DFT results

ordered KGeCl1.5Br1.5 (space group P-4m2) was studied in LDA (remark: doubtful: the gap is so narrow that the bands may be crossed or inverted), where its computed E_g equals 0.10 eV.

As1 Ba1 Ni2 Sb1 (space group I4mm) (uniaxial strain ε = +1.5% along [001]) was studied in r²SCAN, where its computed E_g equals 0.00 eV.

Within rev-vdW-DF2, AlB2N3 (space group Cmcm) is found to have a computed E_g of 2.51 eV.

GaAl3O6 (space group R3) was studied in HSE06, where its computed E_g equals 6.71 eV. In experiments on GaAl3O6 (alloy, R-3c), the band gap is 7.88 eV (film, XPS energy-loss onset).

Within HSEsol, ordered Sc0.5In0.5N (space group R-3m) (biaxially strained by -1.6% in the (0001) plane) is found to have a computed E_g of 2.91 eV.

ordered MoSe1.5Te0.5 (space group P3m1) (uniaxial strain ε = -1.5% along [11-20]) was studied in HSE06@PBE, where its computed E_g equals 1.01 eV. Experimentally, MoSe1.5Te0.5 (alloy, P63/mmc) has an optical gap of 1.42 eV (1 layer, photoluminescence peak).

Within r²SCAN, rock-salt calcium selenide (strained +3.38% in shear between [001] and [110]) is found to have a computed E_g of 2.44 eV. As measured, unstrained CaSe (NaCl type, Fm-3m) has a band gap of 3.85 eV (single crystal, 2 K, indirect, X conduction band to Γ valence band).

Within rev-vdW-DF2, S2 Se2 Sn1 W1 (space group P2/m) (under 2 GPa pressure) is found to have a computed E_g of 0.00 eV.

Within GW (G₀W₀@PBE), ordered In0.5Ga0.5N (space group P3m1) is found to have a computed E_g of 0.78 eV. Experimentally, In0.5Ga0.5N (alloy, wurtzite, P63mc) has a band gap of 1.75 eV (film, 295 K, optical absorption).

germanium oxide (space group P-3m1) was studied in r2SCAN+D3(BJ), where its computed E_g equals 3.58 eV. Measurements on GeO2 (rutile, P42/mnm) find an optical gap of 5.35 eV (direct-allowed transition).

Within B3LYP, N8 Si5 Ti1 (space group I-4) is found to have a computed E_g of 4.56 eV.

Within rev-vdW-DF2, Ge2 Sc2 Te5 (space group P-3m1) (-3.6% [0001] uniaxial strain, lateral dimensions fixed) is found to have a computed E_g of 0.56 eV.